crystal; symmetry; case; experiment; theory; result
HfZrCoNi3Si4; P2; -; -; DFT (r2SCAN); formation energy per atom -0.8 eV atom⁻¹
NiZnSb; F-43m; (110) surface, 8.3 Å film; -; DFT-PBEsol; surface energy σ 1.1 J m⁻²
Ti8C5; R-3m; point defect Sc_Ti (3-fold site), 1 in 16; -; PET-MAD-S 1.6 (machine-learned potential); energy of substitution 0.6 eV
ordered Sc0.5In0.5N (110); P4/mmm; 6.8 Å film; -; DFT-PBEsol; surface energy σ 1.1 J m⁻²
rock-salt HfC (001); -; 11.5 Å film; HfC (Fm-3m): work function 4 eV; rev-vdW-DF2; workfunction 4.4 eV
Bi2SbGaTe6; Cm; two-dimensional crystal, 2 layers; -; DFT (LDA); ionization potential 5.1 eV
HfSnS4; Imma; P substituting for S (next to 1 Hf and 2 Sn), 1 in 16; -; WC; "total spin magnetic moment of the cell 1 μB; maximum local spin moment 0.635 μB"
CuNbO3; R-3c; -; CuNbO3 (C2/m): volume 13.54 Å³/atom (diffraction); DFT-PBEsol; average volume per atom 11 Å³/atom